DFT results

With r²SCAN, we obtain for the (110) surface of Ba2Pt3 (space group Cmce) (9.7 Å film) a calculated band gap of 0.00 eV.

With GGA-PBEsol, we obtain for the (10$\bar{1}$0) rhombohedral AuAlS$_2$ surface (space group #166) (10.2 Å film) (remark: doubtful: the gap is so narrow that the bands may be crossed or inverted) a calculated band gap of 0.02 eV.

Calculations on the (11-20) surface of NiAuSnSb (space group P3m1) (8.2 Å film) with HSE yield a calculated band gap of 0.00 eV.

With GGA-PBEsol, we obtain for the (100) tetragonal Ta$_2$AuAl surface (space group #139) (5.8 Å film) a calculated band gap of 0.00 eV.

Calculations on monoclinic YAgSnPbS$_4$ (space group #10) with GGA-PBEsol yield a calculated band gap of 0.50 eV.

With HSE, we obtain for the (110) tetragonal HfMoN surface (space group #129) (9.0 Å film) a calculated band gap of 0.00 eV.

With r²SCAN+D3(BJ), we obtain for 4H(a)-TaSe$_2$ a calculated band gap of 0.00 eV. Experiment gives TaSe2 (2H, P63/mmc) a band gap of 0 eV (a metal, no gap).

With HSE, we obtain for the (110) half-Heusler ScNiBi surface (8.7 Å film) a calculated band gap of 0.41 eV.

With PBEsol+DMFT, we obtain for Fe5PtPd3Ni (space group P4mm) a calculated band gap of 0.00 eV.

With HSE, we obtain for GaTaO4 (space group Pna21) a calculated band gap of 4.82 eV. When GaTaO4 (P2/c) is measured, the band gap is 4.61 eV (powder, diffuse reflectance).

Calculations on the (010) monoclinic Ga$_6$P$_5$Sb surface (space group #8) (5.9 Å film) with HSE yield a calculated band gap of 0.44 eV.

With r²SCAN, we obtain for the (100) surface of SrLaGaO4 (space group I4mm) (3.8 Å film) a calculated band gap of 3.35 eV.

With r²SCAN, we obtain for the (10$\bar{1}$0) hexagonal La$_3$Pt$_2$NiSn$_3$ surface (space group #189) (6.6 Å film) a calculated band gap of 0.00 eV.

With MS-PBEl, we obtain for the (100) tetragonal Zr$_2$WSi$_2$ surface (space group #127) (13.3 Å film) a calculated band gap of 0.00 eV.

With GGA-PBEsol, we obtain for Sc4AlSeS2 (space group P2/m) a calculated band gap of 0.00 eV.

With HSEsol+SOC, we obtain for the (11$\bar{2}$0) rhombohedral Ba$_2$AuP surface (space group #166) (9.3 Å film) a calculated band gap of 1.01 eV.

With rMS-RPBEl, we obtain for hexagonal ScSe (space group #187) a calculated band gap of 0.00 eV.

Calculations on the (100) surface of Pt2AuGa2 (space group P4/mbm) (14.8 Å film) with HSE yield a calculated band gap of 0.00 eV.

With HSE, we obtain for a (110) surface slab of WCu$_4$Al$_3$ (about 8 Å thick, with Pt for the outermost Al) a calculated band gap of 0.00 eV.

With HSE12, we obtain for the (11$\bar{2}$0) trigonal CsSrSbBr$_6$ surface (space group #149) (3.8 Å film) (remark: doubtful: the cells may differ in a second way, such as a distortion that only some of them made, so their differences needn't come from the stated change) a calculated band gap of 3.27 eV.

With HSE, we obtain for the (001) monoclinic AuAgSn$_2$ surface (space group #11) (21.1 Å film) a calculated band gap of 0.00 eV.

With HSE, we obtain for tetragonal Li$_3$Hg$_2$In$_3$Se$_8$ (space group #81) a calculated band gap of 1.78 eV.

Calculations on the (110) monoclinic Ti$_6$N$_5$ surface (space group #12) (12.8 Å film) with HSE yield a calculated band gap of 0.00 eV.

With r²SCAN, we obtain for a (110) surface slab of MoPtPd (about 11 Å thick (on the ordered crystal's own axes), with Ni for the outermost Pd) a calculated band gap of 0.00 eV.

Calculations on tetragonal KLiS (space group #129) with HSE yield a calculated band gap of 4.15 eV.

With HSE, we obtain for AlIn3O4 (space group Amm2) a calculated band gap of 2.26 eV.

With r²SCAN, we obtain for CaMgNi3O8 (space group Cm) a calculated band gap of 1.03 eV.

Calculations on monoclinic La$_2$Ir$_2$Au (space group #10) with HSE yield a calculated band gap of 0.00 eV.

With HSE, we obtain for the (0001) trigonal Pd$_2$TeSe$_6$ surface (space group #162) (19.4 Å film) a calculated band gap of 0.00 eV.

With HISS, we obtain for the (110) tetragonal Pt$_2$Ni$_3$Al$_5$ surface (space group #123) (6.3 Å film) a calculated band gap of 0.00 eV.

With GGA-PBEsol, we obtain for the (100) tetragonal CoTi$_2$Si$_2$ surface (space group #127) (11.8 Å film) a calculated band gap of 0.00 eV.

Calculations on the (100) surface of Sr2Cu2ZnO2Se2 (space group I4/mmm) (8.1 Å film) with HSE yield a calculated band gap of 1.41 eV. Measurements on bulk Sr2Cu2ZnO2Se2 (I4/mmm) find a band gap of 2.2 eV.